First-principles data

Compound  Symmetry  System  observed  Theory  Remark  Result
tetragonal In5Co  I4/mcm, no. 140  (100) face, t_film = 3.5 Å  -  DFT-PBEsol  doubtful  magnetic moment 0.14 μB per atom
Sr2LaFeO6  Fm-3m  -  -  hybrid DFT (HSE06)  not the ground state  magnetic moment 0.30 μB per atom
triclinic PdNiPt4Ir6  P-1, no. 2  -  -  SevenNet-l3i5 (machine-learned potential)  -  bulk modulus 300 GPa
tetragonal NiCeB4  I4/mmm, no. 139  -  -  TM  -  density of states within about 0.4 eV of the Fermi level 0.841 states/eV per atom
tetragonal Sn2Pb3S3Se2  I4mm, no. 107  (100) face, t_film = 8.4 Å  -  PET-MAD-S 1.6 (machine-learned potential)  -  surface energy 0.19 J/m²
tetragonal Pt4Y2GeSi3  P-4m2, no. 115  -  -  SCAN+rVV10  -  density of states within about 0.4 eV of the Fermi level 0.454 states/eV per atom
trirutile Ta2NiO6  -  (001) face, t_film = 9.0 Å  -  DFT (r2SCAN)  -  surface energy 2.43 J/m²
tetragonal Cu3RuY4  P4/mmm, no. 123  (110) face, t_film = 7.2 Å  -  r²SCAN+SOC  -  work function 3.40 eV
PtIr2  -  (010) film, ~12 Å thick, outermost Ir replaced by Co  -  DFT-PBEsol  -  density of states within about 0.2 eV of the Fermi level 1.435 states/eV per atom; spin polarisation near the Fermi level -6.95 %; largest spin moment on one atom 1.708 μB
GaTi2N  -  (11-20) film, roughly 9 angstroms thick, using the ordered phase's crystallographic axes, outermost titanium atoms replaced by iron  -  hybrid DFT (HSE06)  -  density of states within about 0.2 eV of the Fermi level 0.252 states/eV per atom; spin polarisation near the Fermi level -5.47 %; largest spin moment on one atom 2.737 μB
chalcopyrite InAgTe2  -  Sb on the Te site, sublattice concentration 1/16  -  DFT-PBEsol  doubtful  net spin moment of the cell 0.418 μB; largest spin moment on one atom 0.071 μB
perovskite YLaO3  -  -  a = 6.086, b = 8.511, c = 5.89 Å (powder, diffraction, on the paper's own axes)  hybrid DFT (HSE06)  -  lattice constant a 6.068 Å; lattice constant b 8.531 Å; lattice constant c 5.864 Å
B6C  R-3m  Zn substituting for B (next to 1 C), 1 in 48  -  AM05  -  density of states within about 0.4 eV of the Fermi level 0.136 states/eV per atom
φ-In2Ag  I4/mcm, no. 140  Pt on the Ag site, sublattice concentration 1/8  -  DFT-PBEsol  -  density of states within about 0.4 eV of the Fermi level 0.374 states/eV per atom
Nb2Mo2CN3  P2/m  (110) surface, 7.6 Å film  -  HSEsol  doubtful: it includes the strain energy of another functional's geometry  surface energy 2.80 J/m²
monoclinic GaIn2P2As  Pm, no. 6  -  -  r²SCAN+D4  -  calculated widest gap near the Fermi level 0.820 eV; calculated gap between filled and empty levels 0.820 eV